According to rVV10, Ga3Hg3Te2SeI3 (P31m) has a formation enthalpy of -0.42 eV/atom. According to LDA, the molybdenum niobium tantalum carbide MoNb2TaC4 (Pmmm) has a near-Fermi-level density of states (DOS, window half-width ≈ 0.2 eV) of 0.423 states/eV per atom. According to r2SCAN, zircon-type VBiO4 ([100] axis strained uniaxially by +0.8%) (remark: without LO-TO splitting) has an ω_max(Γ) of 874 cm⁻¹. Experiment gives unstrained VBiO4 (I41/amd) a highest zone-centre phonon of 858 cm⁻¹ (Raman). At the r2SCAN level, CdAs2 (I4122) (-0.8% uniaxial strain along [001]) (remark: without LO-TO splitting) shows an ω_max(Γ) of 256 cm⁻¹. At the LDA level, Nb2GeC MAX phase (P63/mmc) shows a near-Fermi-level density of states (DOS, window half-width ≈ 0.2 eV) of 0.367 states/eV per atom. At the PBEsol level, In2CdSiN4 (I-42m) shows a directional harmonic mean hole mass ⟨1/mh*⟩⁻¹ of 0.954 m_e, a Hill shear modulus of 68.05 GPa, a Young's modulus E in the Hill approximation of 178.5 GPa, an elastic stiffness c11 of 226.1 GPa and an elastic stiffness c12 of 124.8 GPa. According to r2SCAN, ordered Hf1.5Ti1.5MoGa2 (C2/m) has a computed band gap of 0.00 eV. According to PET-OMAD-S (machine-learned potential), coesite (SiO2) ((100)-plane biaxial strain: +2.4%) has an energy relative to the unstrained structure of 7.800 meV/atom and a mean in-plane normal stress in the tension-positive convention of 4.268 GPa. At the vdW-DF3-opt2 level, Mg2PdO4 (Cmmm) shows a mean atomic volume of 11.0 A^3/atom. At the evGW@r²SCAN level, hexagonal Ga2S3 (P61) shows a computed band gap of 3.76 eV. Experiment gives Ga2S3 (Cc) a band gap of 2.8 eV. According to r2SCAN, ordered Mg0.5Hg0.5GeTe2 (P2/m) (using the MgSn2HgTe4 cell parameters) has a lowest zone-centre optic mode frequency (negative when imaginary) of -77.86 cm⁻¹. According to r2SCAN, the magnesium oxide MgO ([001] axis strained uniaxially by -2%) has a crystallographic density Dx of 3.665 g/cm³, an average nearest-neighbor distance of 2.056 angstrom, a distance from oxygen to the closest atom in its first coordination shell of 2.056 angstrom, a largest O–ligand distance in the first coordination shell of 2.108 angstrom and an average transverse strain of 0.489 %. Experimentally, unstrained MgO (Fm-3m) has a density of 3.58 g/cm³ (Irtran 5). At the PBEsol level, ordered TiTaSi0.25Ge0.75 (Amm2) shows a largest Ge–ligand distance in the first coordination shell of 2.761 angstrom. At the r2SCAN level, the Ti-Cu-Al compound Ti2CuAl3 (R-3m) shows a net magnetization of 0.31 μB per atom. According to vdW-DF3-opt2, the rubidium thallium hafnium fluoride RbTlHfF6 (P312) has a bulk modulus K of 20 GPa. At the r2SCAN level, Hf2PdN (P63/mmc) shows a near-Fermi-level density of states (DOS, window half-width ≈ 0.2 eV) of 0.650 states/eV per atom.